compound & space group & system & theory & remark & result & expt. \\
\hline
Co2PtNi & I4/mmm & (100) surface, 3.6 Å film & LDA+SOC & - & largest on-site spin moment 1.880 Bohr magnetons; highest atom-resolved orbital moment mL in absolute value 0.102 Bohr magnetons & - \\
(001)-oriented TlNiO3 surface & Pnma, #62 & 5.2 Å film & r²SCAN & - & largest on-site spin moment 0.856 Bohr magnetons & - \\
post-perovskite NaCoF3 & - & - & HSE06 & - & largest on-site spin moment 2.732 Bohr magnetons & NaCoF3 (Pnma): ordered moment = 3.4 μB (for Co, 4.2 K) \\
TaIrCoAl & R3m, #160 & - & r²SCAN & - & largest on-site spin moment 1.636 Bohr magnetons & - \\
Ce2GeBr2 & P-3m1, #164 & - & rev-vdW-DF2+SOC & - & largest on-site spin moment 0.766 Bohr magnetons; highest atom-resolved orbital moment mL in absolute value 0.658 Bohr magnetons & - \\
MnCO3 & P2/c & - & MS-B86bl & not the ground state & largest on-site spin moment 4.592 Bohr magnetons & MnCO3 (calcite, R-3c): ordered moment = 5 μB (for Mn) \\
In5Ga3P4As4 & R3m, #160 & neutral Vac_{P} defect (site 1 of 4), 48-atom cell & r²SCAN & - & largest on-site spin moment 0.089 Bohr magnetons & - \\
Cs2LiFeCl6 & - & (110)-oriented slab, about 14 Å thick & HSE06 & not the ground state & largest on-site spin moment 4.165 Bohr magnetons & - \\
(10-10)-oriented MnCu4In surface & P6_3mc, #186 & 4.2 Å film & HSE12 & doubtful: the result may have an error that comes from the set-up or the analysis & largest on-site spin moment 4.527 Bohr magnetons & - \\
FeAsO4 & Pmn21 & - & TASK & not the ground state & largest on-site spin moment 4.279 Bohr magnetons & FeAsO4 (P21/c): ordered moment = 4.01 μB (for Fe, 4.2 K, time-of-flight neutron powder diffraction) \\
(110)-oriented HfMoO4 surface & I4_1/amd, #141 & 3.5 Å film & N12 & - & largest on-site spin moment 1.602 Bohr magnetons & - \\
(10-10)-oriented Cs2LiCrBr6 surface & P-3m1, #164 & 6.4 Å film & PBEsol & - & largest on-site spin moment 2.742 Bohr magnetons & - \\
(11-20)-oriented PbSb2O6-type MnSb2O6 surface & - & 7.8 Å film & PBEsol & - & largest on-site spin moment 4.201 Bohr magnetons & - \\
Cr2HfZrN4 & R3m, #160 & Ni_{Cr} defect (site 1 of 2), 1 in 8 & PBEsol & - & largest on-site spin moment 2.255 Bohr magnetons & - \\
ZnFePO5 & P-1, #2 & - & PBEsol & - & largest on-site spin moment 3.514 Bohr magnetons & - \\
tetragonal Sr2CoMoO6 & - & Na_{Sr} defect, 1 in 6 & PBEsol & not the ground state & largest on-site spin moment 2.699 Bohr magnetons & - \\
Mg2PbMnO6 & R3, #146 & In_{Mg} defect (site 1 of 2), 1 in 8 & AM05 & - & largest on-site spin moment 2.575 Bohr magnetons & - \\
CrSeI & P2_1/m, #11 & - & LDA & - & largest on-site spin moment 3.322 Bohr magnetons & - \\
(100)-oriented CoAg3Cu2 surface & C2/m, #12 & 12.3 Å film & r²SCAN & - & largest on-site spin moment 1.926 Bohr magnetons & - \\
CsFeF4 & P4/nmm, #129 & - & BLYP & not the ground state & largest on-site spin moment 4.161 Bohr magnetons & - \\
YAlO3 & Pnma & W substituting for Al, 1 in 8 & mTASK & doubtful: differences from other cells or methods may come from unequal k-meshes, smearings or other settings & largest on-site spin moment 2.302 Bohr magnetons & - \\
(0001)-oriented AmCl3 surface & P6_3/m, #176 & 4.1 Å film & HSE03 & - & largest on-site spin moment 5.732 Bohr magnetons & - \\
SrNb2O6 & C2/m & Cl substituting for O (site 1 of 3), 1 in 18 & r²SCAN & doubtful: two programs disagree under PBEsol & largest on-site spin moment 0.727 Bohr magnetons & - \\
LiGdS2 & R-3m, #166 & - & PBEsol & - & largest on-site spin moment 6.774 Bohr magnetons & - \\